Calculations on CaY2SbN (P4/mmm) with r2SCAN+SOC yield a mean atomic volume of 22.0 A^3/atom. Calculations on PbZn4S4Te (R3m) with LDA yield a mean atomic volume of 22.5 A^3/atom. With LDA, we obtain for rhombohedral In2 P1 Sb1 (R3m, rhombohedral) (at 3 GPa) a mean atomic volume of 27.7 A^3/atom. With SevenNet-l3i5 (machine-learned potential), we obtain for monoclinic Lu1 Nb1 S4 (C2/c, monoclinic) a mean atomic volume of 21.2 A^3/atom. With SOGGA, we obtain for tetragonal Au1 Ba2 Co1 N1 (P4/mmm, tetragonal) (at 4.5 GPa) a mean atomic volume of 20.9 A^3/atom. With BEEF-vdW, we obtain for antiperovskite Sc3InN (Pm-3m, cubic) a mean atomic volume of 18.0 A^3/atom. Measurements on it find a volume of 17.60 Å³/atom (diffraction). Calculations on tetragonal Cu1 Ir1 Sn1 Zn1 (I-4m2, tetragonal) with PBEsol yield a mean atomic volume of 14.8 A^3/atom. With PBEsol, we obtain for monoclinic Au1 Bi3 Cu1 (P21/m, monoclinic) a mean atomic volume of 24.7 A^3/atom. With PBEsol, we obtain for rhombohedral Cu1 Hf1 Mn3 Zn1 (R3m, rhombohedral) a mean atomic volume of 12.7 A^3/atom. With PET-MAD-S 1.6 (machine-learned potential), we obtain for orthorhombic In1 V5 (Cmmm, orthorhombic) a mean atomic volume of 14.6 A^3/atom. With PBEsol, we obtain for Sc3Ir2Ga (P4/mmm) a mean atomic volume of 16.8 A^3/atom. With r2SCAN, we obtain for monoclinic Al1 Ga1 Te3 (Cc, monoclinic) (ε_biax = -1% in the (100) plane) a mean atomic volume of 32.0 A^3/atom. Calculations on CaInLiS3 (C2/m) with PBEsol yield a mean atomic volume of 19.6 A^3/atom. With r2SCAN, we obtain for rhombohedral Al7 P4 Sb3 (R3m, rhombohedral) a mean atomic volume of 24.1 A^3/atom. With r2SCANh+SOC, we obtain for orthorhombic Ba1 Be1 Ca1 Sb2 (Cmc21, orthorhombic) (at 1.5 GPa) a mean atomic volume of 29.0 A^3/atom. Calculations on tetragonal Au2 Mg1 Ta1 (I4/mmm, tetragonal) with r2SCAN yield a mean atomic volume of 17.5 A^3/atom. Calculations on InVO4-V with r2SCAN+SOC yield a mean atomic volume of 11.0 A^3/atom. Experimentally, InVO4 (Cmcm) has a volume of 13.53 Å³/atom (diffraction). Calculations on Sn2SeS3 (R-3m) with HSE06 yield a mean atomic volume of 24.5 A^3/atom. With HSE06+D3(BJ), we obtain for monoclinic F (P21/c, monoclinic) a mean atomic volume of 18.5 A^3/atom. With PET-MAD-S 1.6+D3(BJ) (machine-learned potential), we obtain for rhombohedral Al1 O6 Sc2 Y1 (R-3, rhombohedral) a mean atomic volume of 11.7 A^3/atom. Calculations on orthorhombic Hf1 O5 W1 (Amm2, orthorhombic) with r2SCAN yield a mean atomic volume of 14.1 A^3/atom. With N12-SX, we obtain for cristobalite-type AlPO4 (I-4, tetragonal) a mean atomic volume of 16.7 A^3/atom. Experiment gives AlPO4 (P3121) a volume of 12.86 Å³/atom (diffraction). With optB86b-vdW, we obtain for trigonal O2 Sr1 Zn1 (P3121, trigonal) a mean atomic volume of 15.4 A^3/atom. Measurements on O2 Sr1 Zn1 (Pnma) find a volume of 13.90 Å³/atom (diffraction). Calculations on NbPtCu (P-6m2) with PET-OMAD-S (machine-learned potential) yield a mean atomic volume of 14.6 A^3/atom.